DFT results

alpha-PbO2-type MgF2 by evGW0@r2SCAN => calculated E_gap 12.57 eV [lab value: MgF2 (P42/mnm): band gap = 12.4 eV (reflectance)]
La2Fe2Al2C (No. 12), (001) biaxial strain, ε = +1.6% by MS-PBEl => V/N 19.2 Å^3/atom